[r²SCAN+rVV10] VNi2Al in P4/mmm, #123, ε_biax = -1% in the (001) plane: volume = 11.5 Å³ per atom
[DFT-PBEsol] monoclinic BaBiO3 in C2/m, +4.5% uniaxial strain along [001]: volume = 16.7 Å³ per atom [expt.: unstrained BaBiO3 (C2/m): volume 16.42 Å³/atom (diffraction)]
[DFT-r2SCAN] PbGe14Si in P3m1, #156, at 1 gigapascals: volume = 23.3 Å³ per atom
[WC] Cu8Ga in I4/mmm, -1% uniaxial strain along [001]: density of states within about 0.2 eV of the Fermi level = 0.322 states/eV per atom
[GAM] C26H34N4 in P-1, #2, at 2 gigapascals (remark: doubtful): hole mass (harmonic mean over directions) = 1.755 m_e
[DFT-PBEsol] La2ScTe in Cmme, #67 (remark: without LO-TO splitting): top optical phonon = 176 cm⁻¹
[DFT-r2SCAN] Sn2Ge2SSe3 in I4/mmm, #139, at 4 gigapascals: reflectance at 589 nm = 62.97 %, refractive index at 589 nm = 4.876, extinction coefficient at 589 nm = 4.260, refractive index at 193 nm = 0.936, extinction coefficient at 193 nm = 1.673
[DFT-HSE06] ZnAlSbSe in R3m, #160: mean electron mass = 0.14 electron masses
[DFT-PBEsol] HoMn2 in Fd-3m, #227 (remark: doubtful): largest spin moment on one atom = 3.720 μB
[DFT-PBEsol] MgAs2O6 in P-31m, #162: lowest optical phonon at the zone centre (negative if imaginary) = 190.7 cm⁻¹, mean electronic relative permittivity = 3.730, long-wavelength refractive index (mean over directions) = 1.931, birefringence (extraordinary less ordinary index) = -0.229
[DFT-PBEsol] cotunnite-type calcium hydride in Pnma, #62: bulk modulus = 50 GPa
[MS0] CaFe2B2 in I4/mmm, #139, at 2 gigapascals: net moment = 0.41 μB per atom
[DFT-PBEsol] CoNi3GeSi3 in R3, #146, ε_biax = +3% in the (0001) plane: density of states within about 0.2 eV of the Fermi level = 0.376 states/eV per atom, energy relative to the unstrained cell = 17.37 meV/atom, mean in-plane stress, positive in tension = 7.630 GPa
[HLE17] Rb2WBr6 in Fm-3m, #225: density of states within about 0.2 eV of the Fermi level = 1.388 states/eV per atom
[DFT-r2SCAN] ZrPd3Si5 in Imm2, #44: energy of formation = -0.28 eV per atom
[TM] Ga2PtNiN in P4/mmm, #123, at 10 gigapascals: density of states within about 0.2 eV of the Fermi level = 0.363 states/eV per atom
[DFT-HSE06] Hf5Ti3Cr6 in Pm, #6: density of states within about 0.4 eV of the Fermi level = 0.770 states/eV per atom
[DFT-r2SCAN] Ba4Mg3Zn in P4/mmm, +2.4% biaxial strain in the (001) plane, other dimensions held: mean distance to the nearest neighbour = 3.751 Å, shortest distance from Zn to its first shell of neighbours = 3.649 Å, longest distance from Zn to its first shell of neighbours = 3.649 Å
[B3PW91] SiO2 (silica) in P42/mnm, #136, lattice fixed to that of GeO2: calculated smallest direct gap = 4.611 eV
[DFT-r2SCAN] Sr2ZrHfO6 in Fm-3m, #225: energy of formation = -3.58 eV per atom
[DFT-r2SCAN] Fe5Al6 in Immm, +0.5% biaxial strain in the (010) plane: net moment = 0.69 μB per atom
[r²SCAN+rVV10] Ni4AgSn2Sb in I4/mmm, #139, lattice fixed to that of Ni4InSn2Sb: density of states within about 0.2 eV of the Fermi level = 0.658 states/eV per atom
[DFT-r2SCAN] Ta2Nb4As3Bi3 in Cm, #8: lattice constant a = 12.89 Å, lattice constant b = 3.608 Å, lattice constant c = 10.89 Å, density = 10.84 g/cm³, mean distance to the nearest neighbour = 2.684 Å, β of the conventional cell = 106.4 °
[DFT-r2SCAN] Cs2La2TeSe3 in P3m1, #156: elastic Debye temperature = 185.1 K